Simulation summary

HSE06 hybrid DFT predicts that Rb₃BaSbTe (P6̄m2) has a computed smallest direct gap of 1.52 eV.
Boltzmann equation in PET-MAD, on a structure that the potential relaxed and DFT didn't predicts that TlCa₆Cl₁₃ (R3̄) (temperature: 300) has a MLIP-BTE fraction of phonon thermal conductivity arising from intermode tunneling at 300 K of 43 %, a relative weight of the four-phonon channel in the scattering of phonons that carry heat, from MLIP-based Boltzmann transport at 300 K of 15 % and a phonon MFP at 50% of cumulative κ_L at 300 K from the Boltzmann transport equation with an MLIP of 5.7 nm.
HSE06 hybrid DFT predicts that Li₂GeTeO₆ (R3) has a computed smallest direct gap of 3.95 eV and a density ρ of 5.53 g/cm3. As measured, Li2GeTeO6 (R3) has a band gap of 4.65 eV (powder, diffuse reflectance).
r2SCAN meta-GGA predicts that Sc₅Pt₂ (C2/c) has a spin polarization P of the electric current (P < 0 for minority spin) of 0.0 %, a minimum plasma energy ħω_p over all directions of 1.63 eV, a ħω_p (largest principal component) of 1.91 eV, a ρλ of 24.3 10⁻¹⁶ Ω m², a ρ_0λ along the optimal transport axis of 22.6 10⁻¹⁶ Ω m² and a product of bulk resistivity and mean free path along the least favourable axis of 27.9 10⁻¹⁶ Ω m².
r2SCAN+rVV10 gives CaN (C2/m) a total magnetic moment per atom of 0.00 Bohr magnetons per atom.
r2SCAN+rVV10 gives Cs₃RbAgI₃ (R3̄m) a density ρ of 4.52 g/cm3, an E_compound − E_competing phases of 75 meV/atom and a cohesive energy of 2.61 eV atom⁻¹.
r2SCAN meta-GGA gives FeZrSe (F4̄3m) a volume of 16.3 Å³/atom.
BEEF-vdW gives PbInIBr₂ (P1̄) a volume of 44.4 Å³/atom.
r2SCAN meta-GGA predicts that LiBO₂ (P4₁2₁2) has a density ρ of 2.85 g/cm3, an E_compound − E_competing phases of 19 meV/atom and a cohesive energy of 5.91 eV atom⁻¹. Experiment gives LiBO2 (P21/c) a density of 2.18 g/cm³.
r2SCAN+rVV10 gives LaIBr₂ (Cmcm) a computed E_gap of 2.59 eV.
r2SCAN, of the electrons alone gives VCO₄ (Cmm2) a linear birefringence of 0.494 and a RI of 2.088.
r2SCAN meta-GGA gives La₃CuSnS₇ (P6₃) a high-frequency relative permittivity of 6.79, a wavenumber of the softest optical phonon of 46 1/cm, a highest Γ-point phonon frequency including LO–TO splitting of 395 1/cm, a greatest of the three principal refractive indices of 2.62 and a ⟨Z*⟩(Sn) of 3.24 e.
rev-vdW-DF2 gives NaNbO2 (P63/mmc) a total magnetic moment per atom of 0.00 Bohr magnetons per atom.
r2SCAN meta-GGA predicts that CuMgAuO₄ (Imma) has a volume of 13.3 Å³/atom.
r2SCAN+rVV10 predicts that TlAg₂GaTe₄ (I4̄) has a volume of 32.3 Å³/atom.
r2SCAN+rVV10 gives TaCO₄ (Cmmm) an E_f of -2.26 eV atom⁻¹.
r2SCAN meta-GGA gives Nb₃PTe₃ (P6₃/m) a density ρ of 6.92 g/cm3, an E_compound − E_competing phases of 43 meV/atom, a cohesive energy of 4.92 eV atom⁻¹ and a N(E_F) of 0.37 per eV per atom.
r2SCAN+rVV10 gives MnGeTe₂ (Pm) an effective hole mass m_h* along the direction of largest mass of 0.25 m₀, an energy separation between the highest and second-highest valence bands at the VBM k-point of 1.20 eV, a minimum CB to CB+1 separation ΔE_min around the CBM of 0.07 eV and a smallest energy separation to the next band among states near the valence band maximum of 0.98 eV.
r2SCAN meta-GGA gives rock-salt CsH (Fm3̄m) a volume of 32.5 Å³/atom. Measurements on it find a volume of 32.40 Å³/atom (diffraction).
r2SCAN+D4, averaged at 300 K predicts that BC₆N (P222₁) has an average hole effective mass of 0.50 m₀.
r2SCAN meta-GGA gives Pb₃Bi (Cmcm) a total magnetic moment per atom of 0.00 Bohr magnetons per atom.
HSE06 hybrid DFT predicts that Ba2BiNbO6 (Fm-3m) has a computed E_gap of 3.24 eV. When Ba2BiNbO6 (double perovskite, R-3) is measured, the band gap is 2.8 eV (film, 300 K, UV-vis-NIR absorption).
r2SCAN meta-GGA predicts that Tl₂Pd₅Se₆ (P3̄m1) (element: Pd) has a mean screening shift of the Pd 3d5/2 core level of 0.39 eV.
r2SCAN+rVV10 gives ThZnSi (P6₃/mmc) a density ρ of 8.67 g/cm3, an E_compound − E_competing phases of -91 meV/atom, a cohesive energy of 4.98 eV atom⁻¹ and a N(E_F) of 0.20 per eV per atom.